First-principles data

Q: What does DFT-PBEsol give for Ni₂IrRu₇ (space group P3m1)?
A: The volume per atom is 12.9 Å3/atom.

Task: estimate the MACE-MPA-0 (machine-learned potential) result for Ga₂Mn₅Ge (space group I4̄m2) (biaxial ε_∥ = +1%, (001) plane) (remark: not the ground state).
Answer: volume per atom 13.2 Å3/atom

Q: What does r2SCAN-L give for CdHg3Se3Te (space group Amm2)?
A: The volume per atom is 31.6 Å3/atom.

Q: What does DFT-HSE06 give for Ga₄Au₃NiCa₂ (space group P4̄m2) (biaxial ε_∥ = +1.2%, (100) plane)?
A: The volume per atom is 19.7 Å3/atom.

Q: What does DFT-r2SCAN give for Ca₄As₂HBr (space group R3̄m) (R3̄m ordering, 20% unlike pairs)?
A: The volume per atom is 26.2 Å3/atom.

Q: What does DFT-PBEsol give for GaZr₄Si (space group I422) (P = 3 GPa)?
A: The volume per atom is 18.8 Å3/atom.

Task: estimate the DFT-HSE06 result for HfZr₃CN₃ (space group P4/mmm).
Answer: volume per atom 12.0 Å3/atom

Task: estimate the N12 result for AlBPSb (space group Pm).
Answer: volume per atom 18.5 Å3/atom

Q: What does PET-OMat-S (machine-learned potential) give for trirutile-type magnesium tantalate (-1.5% uniaxial strain parallel to [110])?
A: The volume per atom is 11.6 Å3/atom.
Experimentally, unstrained MgTa2O6 (P42/mnm) has a volume of 11.38 Å³/atom (diffraction).

Q: What does DFT-HSE06 give for Bi₂ThLi₂ (space group P3̄m1)?
A: The volume per atom is 28.2 Å3/atom.

Q: What does DFT-r2SCAN give for Mg₄Cd₂Se₃S₃ (space group P1)?
A: The volume per atom is 25.2 Å3/atom.

Task: estimate the DFT-PBEsol result for SnIn₂P (space group P6₃/mmc).
Answer: volume per atom 23.9 Å3/atom

Task: estimate the SevenNet-0 (machine-learned potential) result for Nb₅CN₄ (space group R3̄m) (P = 15 GPa).
Answer: volume per atom 10.6 Å3/atom

Task: estimate the SOGGA result for Al₃NiCuIrSc₃ (space group P6̄2m).
Answer: volume per atom 16.4 Å3/atom

Q: What does DFT-r2SCAN give for Al₆CuPt (space group P4/mmm) (P = 12 GPa)?
A: The volume per atom is 13.7 Å3/atom.

Task: estimate the DFT-PBEsol result for ordered Ga₀.₂₅Al₀.₇₅P₀.₇₅As₀.₂₅ (space group R3m).
Answer: volume per atom 21.0 Å3/atom

Q: What does DFT-r2SCAN give for PbPd (space group Pnma)?
A: The volume per atom is 21.4 Å3/atom.

Q: What does DFT-PBEsol give for AuYO₂ (space group P6₃/mmc) (biaxial ε_∥ = +0.5%, (0001) plane)?
A: The volume per atom is 16.3 Å3/atom.

Task: estimate the DFT (LDA) result for PtCo₂ (space group C2/m) (spin-parallel state).
Answer: volume per atom 11.9 Å3/atom

Q: What does PET-OMat-S (machine-learned potential) give for AlCo₂Sc₂ (space group Immm)?
A: The volume per atom is 16.0 Å3/atom.

Task: estimate the DFT-PBEsol result for TaLaMg₂O₆ (space group R3).
Answer: volume per atom 11.9 Å3/atom

Q: What does DFT-r2SCAN give for In₄MnMgSe₈ (space group R3m) (remark: not the ground state)?
A: The volume per atom is 25.9 Å3/atom.

Q: What does DFT-r2SCAN give for Si₃Ge₆C (space group R3m) (+1% uniaxial strain parallel to [0001])?
A: The volume per atom is 19.9 Å3/atom.

Task: estimate the SCAN+rVV10 result for Hg₆STe₅ (space group P3m1).
Answer: volume per atom 32.4 Å3/atom